Calculated properties

L12 CrPt3 (Pm-3m), -1.5% biaxial strain in the (001) plane | DFT-PBEsol | atomic volume: 14.2 Å^3/atom; vs expt.: unstrained CrPt3 (Pm-3m): volume 14.52 Å³/atom (diffraction)
Cd₃SnTe₄ (I4̄2m) | mBEEF | atomic volume: 38.1 Å^3/atom
V₄AuCuC₂ (P6̄m2) | DFT-PBEsol | atomic volume: 11.6 Å^3/atom
TaSi₃C₄ (R3m) | GFN1-xTB (tight binding) | atomic volume: 11.9 Å^3/atom
YInS₂ (R3̄m) | DFT-HSE06 | atomic volume: 25.7 Å^3/atom
Ni₂As (Fm3̄m) | DFT-HSE06 | atomic volume: 13.1 Å^3/atom
Sc₂SbS (R3̄m) | DFT-r2SCAN | atomic volume: 21.3 Å^3/atom
Rh₄As₄Te₃S (Cm) | DFT-r2SCAN | atomic volume: 19.7 Å^3/atom
HfZrZn₂ (P4mm) | PET-OMAD-S (machine-learned potential) | atomic volume: 17.8 Å^3/atom
GaAl3N4 (Amm2) | DFT-r2SCAN | atomic volume: 10.7 Å^3/atom
BaLaMg2 (P4/mmm) | MS0 | atomic volume: 35.2 Å^3/atom
MgHg₃Se₂Te₂ (Cmm2) | DFT-r2SCAN | atomic volume: 31.7 Å^3/atom
Ni₃WB₄ (Cm) | DFT-HSE06 | atomic volume: 8.7 Å^3/atom
Ga₄BiSb₃ (I4mm) | HSE06+D3(BJ) | atomic volume: 23.6 Å^3/atom
AlRuGa (Pmmm) | DFT-r2SCAN | atomic volume: 16.6 Å^3/atom
pseudocubic Si₃P₄ (P4̄3m) | MACE-MPA-0 (machine-learned potential) | atomic volume: 18.9 Å^3/atom
post-perovskite magnesium metagermanate (Cmcm), +1% (100) biaxial strain | DFT-r2SCAN | atomic volume: 9.3 Å^3/atom; vs expt.: unstrained MgGeO3 (C2/c): volume 10.88 Å³/atom (293 K, diffraction)
germanium disulfide (Fdd2) | HSE12s | atomic volume: 28.6 Å^3/atom; vs expt.: volume 24.82 Å³/atom (diffraction)
Na₃MoO₃F₃ (R3) | DFT-r2SCAN | atomic volume: 13.1 Å^3/atom; vs expt.: volume 13.31 Å³/atom (diffraction)
PbBe₄SSe₄ (I4̄m2) | PET-MAD-S 1.6 (machine-learned potential) | atomic volume: 19.8 Å^3/atom
Cd6Se4TeS (Cm) | DFT-r2SCAN | atomic volume: 29.2 Å^3/atom
TiIrSi (P6̄2m) | MACE-MPA-0 (machine-learned potential) | atomic volume: 14.5 Å^3/atom
diindium pentatelluride(I) (Cc) | rVV10 | atomic volume: 36.0 Å^3/atom; vs expt.: In2Te5 (C2/c): volume 35.19 Å³/atom (diffraction)
Y₂NS (R3m) | DFT-PBEsol | atomic volume: 17.4 Å^3/atom